Calculated properties

- scheelite-type zirconium germanate, -1.5% biaxial strain in the (001) plane: DFT (PBEsol) frequency of the lowest Γ-point optical mode (negative values denote imaginary frequencies) 158.1 1/cm
- C49 titanium disilicide, +3% uniaxial strain along [001]: HSE06 hybrid DFT mean atomic volume 14.2 Å³ per atom; vs experiment: unstrained TiSi2 (Fddd): volume 14.14 Å³/atom (diffraction)
- ZnPtAgMg (F4̄3m): SCAN E_form -0.52 eV per atom
- GaLi₂F₅ (P4/mmm): DFT (PBEsol) E_form -2.51 eV per atom